Computed values

MgHgTe2 (P-4m2), +1% biaxial strain in the (001) plane, other dimensions held by PET-OMat-S+D3(BJ) (machine-learned potential) (remark: without LO-TO splitting) -> highest optical phonon frequency at Γ 246 cm⁻¹
cotunnite HfO₂ (Pnma, no. 62) by DD-RSH-CAM+SOC -> calculated energy band gap 5.8 eV; vs observed: HfO2 (monoclinic, P21/c): band gap = 5.7 eV
zinc-blende AlP (F4̄3m, no. 216), ε_biax = +0.5% in the (110) plane by GFN1-xTB (tight binding) -> average volume per atom 22 Å³/atom
Na2MnGeS4 (I-4) by DFT-HSE06 -> magnetization M 0.0 μ_B/atom
tetragonal SiS₂, -3% uniaxial deformation along [001] by DFT-r2SCAN -> length of lattice vector a 5.629 Å, c lattice constant 8.433 Å, ρ 2.292 g cm⁻³, average nearest-neighbor distance 2.134 Å, distance from sulfur to the closest atom in its first coordination shell 2.134 Å, first-shell S bond distance (max.) 2.134 Å; vs observed: unstrained SiS2 (I-42d): a = 5.42, c = 8.718 Å (X-ray diffraction); unstrained SiS2 (Ibam): density = 2020 kg/m³ (298 K)
cubic AlLiC (F4̄3m, no. 216) by DFT-PBEsol -> average volume per atom 10 Å³/atom
monoclinic AlZn₂AgSO₃ (Cm, no. 8) by r²SCAN+D4 -> static dielectric constant κ 10
YPd (Cmcm), -1.2% uniaxial strain along [010] by DFT-PBEsol -> N(E) within ~0.2 eV of E_F 0.654 states/eV per atom, average Fermi velocity 4.841 10⁵ m/s, strain energy 0.872 meV/atom, σ (uniaxial, tension positive) -1.197 GPa